Calculated properties

M06-SX run on Hg2CrAl3O8 (space group R-3m, No. 166) finished: calculated band gap = 3.3 eV
HSE06 run on Rb2CaMgSb2 (space group P-4m2, No. 115), +1% [001] uniaxial strain finished: unit cell dimension a = 5.106 Å, c-axis length = 8.683 Å, density = 3.512 g/cm3, avg. NN distance r_NN = 3.335 Å, shortest center-to-vertex distance in the Mg coordination polyhedron = 3.066 Å, maximum first-shell bond length around magnesium = 3.066 Å
PBEsol run on Ni2SiO4 (space group Fd-3m, No. 227), (001) biaxial strain, ε = +3% finished: cell volume per atom = 10 Å^3/atom; vs experiment: unstrained Ni2SiO4 (Fd-3m): volume = 9.30 Å³/atom (296 K, diffraction)
HSE06 run on Pb2FeNbO6 (space group Fm-3m, No. 225) (remark: not the ground state) finished: largest atomic spin magnetic moment = 4.237 Bohr magnetons; vs experiment: PbFe0.5Nb0.5O3 (alloy, rhombohedral perovskite, R3): ordered moment = 0.8 μB (polycrystal, for Fe, 77 K, neutron diffraction)
rSCAN run on V2Sn (space group I4/mmm, No. 139) finished: average DOS within approximately ±0.2 eV of the Fermi level = 0.638 states/eV per atom, average Fermi velocity = 3.362 10⁵ m/s
PET-OMAD-S (machine-learned potential) run on Ca3Mg3In2Ga (space group P-62m, No. 189) finished: elastic stiffness constant C44 = 37.04 GPa, Poisson's ratio (Voigt–Reuss–Hill average) = 0.284, longitudinal wave velocity of the polycrystalline aggregate = 4.095 km s⁻¹, S-wave velocity of the polycrystalline material = 2.248 km s⁻¹, Debye temperature from elastic constants = 253.4 K
r2SCAN+rVV10 run on C4H10Cl2N10Zn (space group C2/c, No. 15) finished: cell volume per atom = 11 Å^3/atom; vs experiment: volume = 11.06 Å³/atom (120 K, diffraction)
mBEEF run on chalcopyrite CdGeAs2 (space group I-42d, No. 122) finished: cell volume per atom = 25 Å^3/atom
r2SCAN run on Co2AlSi2 (space group P-3m1), -2% biaxial strain in the (0001) plane finished: unit cell dimension a = 3.813 Å, c-axis length = 4.635 Å, density = 5.718 g/cm3, avg. NN distance r_NN = 2.271 Å, shortest center-to-vertex distance in the Al coordination polyhedron = 2.330 Å, maximum first-shell bond length around aluminum = 2.330 Å
HSE06 run on Ca2IrNi3P4 (space group P-4m2, No. 115) finished: average DOS within approximately ±0.2 eV of the Fermi level = 0.425 states/eV per atom
PBEsol+SOC run on NpSbTe (space group P4/nmm) finished: average DOS within approximately ±0.2 eV of the Fermi level = 2.095 states/eV per atom, largest atomic spin magnetic moment = 3.340 Bohr magnetons, max. abs. orbital moment on a single atom = 3.440 Bohr magnetons
r2SCAN50 run on K2SiAsP (space group Ima2), -2.4% uniaxial strain along [001] finished: calculated band gap = 4.1 eV